DFT (PBE) run on TiVO4 (Cmmm), uniaxial strain ε = -3% along [010] finished: calculated band gap = 0.00 eV
HSE06 hybrid DFT run on NaBiHf2O6 (R3), in the NaBiTi2O6 lattice finished: calculated band gap = 3.81 eV
HSE06 hybrid DFT run on Cd2AsBr (P3m1), (0001) plane strained biaxially by +1% finished: calculated band gap = 0.00 eV
HSE06@PBE run on Ga7AlN8 (P3m1), +2% biaxial strain in the (0001) plane finished: calculated band gap = 3.13 eV
GLLB-SC run on lead metastannate (P4mm) finished: calculated band gap = 3.00 eV [measured: PbSnO3 (Fd-3m): band gap 2.8 eV (powder, UV-vis diffuse reflectance)]
HSE06 hybrid DFT run on InGaAlN3 (P3m1) finished: calculated band gap = 1.97 eV
DFT (PBE) run on Nb4Zn3Al6Si3 (Pmm2) finished: calculated band gap = 0.00 eV
GW (G₀W₀@PBE) run on germanium(II) sulfide (R3m) (remark: doubtful: the step to a band edge, which was taken from another method's bands, may not hold here) finished: calculated band gap = 0.19 eV [measured: GeS (Pnma): band gap 1.6 eV]
DFT (PBE) run on Pt2Ni2SiGe3 (Pm), -0.5% uniaxial strain along [001] finished: calculated band gap = 0.00 eV
DFT (PBEsol) run on LiTiTe2 (P-3m1) finished: calculated band gap = 0.00 eV
rev-vdW-DF2 run on GeSc2Se2Te2 (R3m) finished: calculated band gap = 0.00 eV
DFT (PBE) run on Sc6YN7 (Immm) finished: calculated band gap = 0.00 eV
HSE06@PBE run on GaAlO3 (R-3), uniaxial strain ε = -1.2% along [0001] finished: calculated band gap = 5.53 eV [measured: GaAlO3 (alloy, R-3c): band gap 6.45 eV (film, XPS energy-loss onset)]
GW (G₀W₀@PBE) run on BaCdF4 (P4/mmm) finished: calculated band gap = 6.44 eV
GFN1-xTB (tight binding) run on ordered W0.5Mo0.5SSe (P-6m2) (remark: doubtful: it relaxed to a cell whose proportions differ from the given one's by over 8%) finished: calculated band gap = 0.52 eV [measured: W0.5Mo0.5SSe (alloy, P63/mmc): optical gap 1.74 eV (nanostructure, UV-Vis absorbance)]
DFT (PBE) run on AgCrSSe (R3m) (remark: doubtful: the gap is so narrow that the bands may be crossed or inverted) finished: calculated band gap = 0.14 eV
vdW-DF-C09 run on NiPtAgAl (P4mm) finished: calculated band gap = 0.00 eV
DFT (PBEsol) run on ordered Ga0.5Al0.5P0.5As0.5 (Pmm2), +1% biaxial strain in (001), no Poisson relaxation finished: calculated band gap = 1.23 eV
r2SCAN meta-GGA run on ZrSiC2 (P63mc) finished: calculated band gap = 1.11 eV
DFT (PBEsol) run on ZnMnS2 (Cm) finished: calculated band gap = 1.17 eV
r2SCAN meta-GGA run on ErAgSn (F-43m) finished: calculated band gap = 0.00 eV
GW (G₀W₀@PBE) run on ordered Sn0.5Ge0.5S0.25Se0.75 (Pm), +1.8% [010]/[001] shear strain finished: calculated band gap = 0.85 eV
HSE06@PBE run on fluorite CdF2 (Fm-3m), at 12 GPa finished: calculated band gap = 5.39 eV [measured: CdF2 (Fm-3m) at ambient pressure: band gap 8.0 eV (approximate)]
RPBE run on ZrSi3O8 (P3), uniaxial strain ε = +0.8% along [0001] finished: calculated band gap = 5.19 eV